Simulation summary

CaPdAgZn (R3m), (11-20) surface, 4.4 Å film / r²SCAN+SOC / density of states within about 0.2 eV of the Fermi level 0.367 states/eV per atom
Ba$_2$Cd$_2$As$_3$ (C2/m, No. 12), neutral As vacancy (VAs) (7-fold site), 42-atom supercell, referenced to the pure elements / PBEsol / formation energy 2.3 eV
ScFeGe (I4/mmm, No. 139), (100) surface, 7.8 Å thick film / PBEsol+DMFT / largest lasting moment of a d shell in the paramagnet 1.440 μB / largest instantaneous moment of a d shell 2.082 μB / mass enhancement of the quasiparticles 2.040
Ba$_2$LaTaO$_6$ (R-3, No. 148), substitutional Sr impurity at the La site (SrLa), 1 of 4 replaced / HSE06 / calculated widest gap near the Fermi level 4.939 eV / calculated gap between filled and empty levels 0.000 eV / net spin moment of the cell 1 μB / largest spin moment on one atom 0.081 μB
Sc$_2$RuNi (P4/mmm, No. 123), (110) surface, 9.0 Å thick film / r²SCAN / density of states within about 0.2 eV of the Fermi level 0.743 states/eV per atom
Sn$_4$BiTe$_5$ (R-3m, No. 166), neutral antisite Bi on the Te sublattice (BiTe) (site 1 of 3), 30-atom supercell, referenced to the pure elements / r²SCAN / formation energy 0.4 eV
beta-SrCN$_2$ / PET-MAD-S 1.6 (machine-learned potential) / volume 17 Å³/atom; vs lab value: volume = 17.12 Å³/atom (293 K, diffraction)
Sc4CuC2Sb (P-6m2), neutral C vacancy, 32-atom cell / r²SCAN / density of states within about 0.4 eV of the Fermi level 0.573 states/eV per atom
CaMg$_2$Ir (Cmcm, No. 63), (001) surface, 12.0 Å thick film / PBEsol / work function 3.4 eV
HfZrAs$_2$S$_2$ (Imm2, No. 44), (100) surface, 3.6 Å thick film / HSE06 (remark: doubtful: the gap is so narrow that the bands may be crossed or inverted) / calculated smallest direct gap 0.071 eV
trigonal RbNiInCl6 (P312) / PBEsol+DMFT / largest lasting moment of a d shell in the paramagnet 1.877 μB / largest instantaneous moment of a d shell 1.911 μB
Sc$_2$InGa$_4$AlAs$_8$ (Pm, No. 6) / r²SCAN / volume 25 Å³/atom
Fe8Pt7Sb (I4/mmm), middle pair / r²SCAN / lattice constant a 7.665 Å / lattice constant c 15.49 Å / shortest distance between the two Sb atoms 3.854 Å
PtS (P42/m), Co substituting for Pt (site 3 of 3), 12.5% Co / PBEsol+DMFT / largest lasting moment of a d shell in the paramagnet 1.192 μB / largest instantaneous moment of a d shell 1.531 μB
W$_2$NCl$_8$ (P-1, No. 2) / r²SCAN+rVV10 / lattice constant a 6.228 Å / lattice constant b 6.293 Å / lattice constant c 6.947 Å
La$_2$Rh$_3$AuSb$_4$ (C222, No. 21), substitutional Zr impurity at the La site (ZrLa), 1 of 6 replaced / PET-OMAD-S (machine-learned potential) / substitution energy 2.4 eV